DFT results

r²SCAN+U predicts that manganese metagermanate ilmenite has a computed E_g^dir of 2.68 eV.
r²SCAN predicts that Cs2Ge5 (space group P63/mmc) has a computed E_g^dir of 1.94 eV.
GGA-PBEsol gives the strontium manganese oxide Sr4Mn4O11 (space group #38) a computed E_g^dir of 1.32 eV.
HSEsol predicts that GaAlSb2 (space group P-4m2) has a computed E_g^dir of 1.24 eV, a crystal density of 4.97 g/cm³ and an energy above the lowest-energy combination of other phases of 4 meV per atom.
r²SCAN+U gives the iron vanadium oxide Fe9V3O16 (space group #10) a computed E_g^dir of 0.95 eV.
HSE gives the thallium niobium oxide TlNbO4 (space group #13) a computed E_g^dir of 3.68 eV.
r²SCAN+U gives the potassium manganese vanadium oxide KMnVO4 (space group #150) a computed E_g^dir of 3.09 eV.
r²SCAN+U gives BiClO2Sr (space group #63) a computed E_g^dir of 3.99 eV. In experiments on it, the band gap is 3.5 eV (powder).
HSE predicts that the tungsten osmium silicide WOsSi (space group #216) has a computed E_g^dir of 1.18 eV.
r²SCAN+U gives BaMoO6Si2 (space group #87) a computed E_g^dir of 2.66 eV.
HSE gives the lithium dysprosium sulfide LiDyS2 (space group #166) (remark: 4f levels left out) a computed E_g^dir of 3.83 eV.
HSE gives the cesium lithium aluminum phosphide Cs2LiAlP2 (space group #115) a computed E_g^dir of 1.53 eV.